Simulation summary

| compound | space group | case | method | remark | calculated energy gap [eV] | measured |
|---|---|---|---|---|---|---|
| BaSrAu10 | P6/mmm | +1.6% uniaxial strain along [0001], other dimensions held | PBEsol+D3(BJ) | - | 0.00 | - |
| PbTiBa₂O₆ | Fm3̄m | - | DFT-PBE | - | 1.60 | - |
| rutile GeO₂ | P4₂/mnm | (001) biaxial strain, ε = -1% | PBE+D3(BJ)-ATM | - | 1.47 | unstrained GeO2 (rutile, P42/mnm): band gap 4.68 eV (10 K, optical absorption) |
| MoTe₂ | - | 2D sheet, ε_biax = +1.5% in plane | hybrid DFT (HSE06) | - | 1.44 | - |
| ordered Sc₀.₅In₀.₅N | P4/mmm | uniaxial strain ε = -1.5% along [001] | GW (G0W0@LDA) | - | 1.40 | - |
| Ga₂RhRu | Fm3̄m | - | MS2 | - | 0.00 | - |
| CaF2 | Fm-3m | +1% biaxial strain in the (001) plane | GW (G0W0@PBE) | - | 10.44 | unstrained CaF2 (Fm-3m): band gap 12.0 eV (approximate value) |
| InAgF2Cl2 | P4mm | at 3 GPa | DFT-PBE | - | 0.00 | - |
| ordered Pb₃P₀.₅As₁.₅ | R3̄m | biaxially strained by +1.5% in the (0001) plane, cell otherwise fixed | LAK | - | 0.00 | - |
| R-Nb₂O₅ | - | uniaxial strain ε = +1% along [100] | DFT-PBEsol | - | 2.15 | unstrained Nb2O5 (phase not stated): band gap 3.4 eV (approximate) |
| PbSrTl₂I₆ | C2/m | (001) biaxial strain, ε = -4.5% | DFT-PBE | - | 2.42 | - |
| TaTiSi2 | Cmmm | -3% biaxial strain in the (001) plane, other dimensions held | DFT-PBE | - | 0.00 | - |
| CaHF | F-43m | - | DFT-PBEsol | - | 4.53 | - |
| KLaC2O6 | Cm | +3% biaxial strain in the (001) plane, other dimensions held | HSE06@PBE | doubtful | 7.68 | - |
| BaZrNi8Sn2 | Cmmm | -1.5% uniaxial strain along [100] | DFT-PBEsol | - | 0.00 | - |
| ordered ZrGe₀.₇₅Sn₀.₂₅ | P3m1 | (0001) biaxial strain, ε = -1.2% | DFT (r2SCAN) | - | 0.00 | - |
| NbZrGe₂Si₂ | C2 | - | DFT (r2SCAN) | - | 0.00 | - |
| ordered Cd₀.₅Zn₀.₅S₀.₇₅Se₀.₂₅ | P3m1 | biaxially strained by +1.5% in the (0001) plane, cell otherwise fixed | B3LYP | - | 2.12 | - |
| ordered Ba₀.₅Sr₀.₅ZnOS | Amm2 | (001) biaxial strain, ε = -2.25% | hybrid DFT (HSE06) | - | 3.39 | - |
| hexagonal GaInO₃ | - | - | rev-vdW-DF2 | - | 1.49 | GaInO3 (β-Ga2O3 type, C2/m): band gap 3.3 eV (approximate) |
| Ni₂Co₃Si₁₀ | C2/m | uniaxial strain ε = -1% along [001] | DFT-PBE | - | 0.00 | - |
| WMoS4 | R3m | -2.4% biaxial strain in the (0001) plane | GFN1-xTB (tight binding) | doubtful: it relaxed to a cell whose proportions differ from the given one's by over 8% | 1.41 | Mo0.5W0.5S2 (R3m): optical gap 1.87 eV (nanostructure, 1 layer, 295 K, reflectance contrast) |
| CrFe₂O₄ | Imma | - | DFT-PBEsol | - | 0.00 | - |
| ordered Sn₀.₁₂₅Si₀.₈₇₅C | P3m1 | under uniaxial strain of -3% in the [0001] direction, other dimensions fixed | HSE06@PBE | - | 1.89 | - |
| GeSiO4 | P21 | +1.5% uniaxial strain along [100], other dimensions held | HSEsol | - | 6.42 | - |
| ordered WS₀.₅Se₁.₅ | P3m1 | (0001) biaxial strain, ε = +0.75% | HSE06@PBE | - | 1.22 | - |
| cubic BaZrO3 | Pm-3m | +2.4% biaxial strain in the (110) plane, other dimensions held | PW91 | - | 2.95 | unstrained BaZrO3 (cubic perovskite, Pm-3m): band gap 5.3 eV |
| tetragonal AuCsCl₃ perovskite | - | under uniaxial strain of +2.4% in the [001] direction, other dimensions fixed | HSE06@PBE | - | 1.17 | - |
| Hf3ZrO8 | P-4m2 | +1.5% biaxial strain in the (100) plane | PBE0@PBE | - | 7.09 | - |
| ordered In₀.₅Al₀.₅P₀.₅As₀.₅ | P3m1 | under uniaxial strain of +4.5% in the [112̄0] direction, other dimensions fixed | HSE06@PBE | - | 0.99 | - |
| Al₁₀CoMo | R3̄ | biaxially strained by +2.4% in the (0001) plane, cell otherwise fixed | DFT-PBEsol | - | 0.00 | - |
| thiospinel Ir₂CuS₄ | - | - | DFT (r2SCAN) | - | 0.00 | Ir2CuS4 (triclinic charge-ordered low-temperature phase, P-1): band gap 0.15 eV (single crystal, infrared reflectance) |